formula	space group	case	functional	remark	result	experiment
TaNbSn	I4mm	(100) surface, 3.5 Å film	HSE	doubtful: it includes the strain energy of another functional's geometry	surface energy 2.1 J/m²	-
Ni2Mo3O8	P63mc	-	mBEEF	-	largest spin moment on one atom 1.686 μB	ordered moment 1.47 μB (hexagonal, polar honeycomb M2Mo3O8 type, single crystal, for Ni, 2 K, single-crystal neutron diffraction)